compound  symmetry  case  method  theoretical minimum direct band gap [eV]  observed
Ba2ZrSnO6  P4/mmm  under biaxial strain of +3.6% in the (110) plane  GW (G0W0 from PBE)  4.709  unstrained BaZr0.5Sn0.5O3 (alloy, Pm-3m): band gap = 4.2 eV (UV-vis diffuse reflectance at room temperature)
SrLaGaO4 (strontium lanthanum gallate)  I4mm  -  GW (G0W0 from PBE)  5.444  -
HfTi3O8  Cm  -  HSE06  4.109  -
SrAl2TiO6  R32  using the SrAl2ZrO6 cell parameters  r²SCAN  2.191  -
CaC2-type strontium carbide  -  -1.5% [110] uniaxial strain  HSE06@PBE  3.679  -
LiZnNbO4 (lithium zinc niobate)  P4322  using the LiMnNbO4 cell parameters  PBE0  6.466  -
beta-K2SO4-type barium orthosilicate  -  under 8 GPa  HSE06@PBE  6.853  -
NaBiF2Br2  P4mm  +2% biaxial strain in (001), no Poisson relaxation  HSE06  2.539  -
rutile titanium dioxide  P42/mnm  +1% [001] uniaxial strain  GW (G0W0 from LDA)  3.239  unstrained TiO2 (rutile, P42/mnm): smallest direct gap = 3.2 eV
RbOH (rubidium hydroxide)  Cmcm  -  HSE06@PBE  4.975  -
HfZr3O8  P-42m  -  PBE0@PBE  6.987  -
Tl3NbSe4  I-43m  using the Tl3VSe4 cell parameters  PBE  1.975  -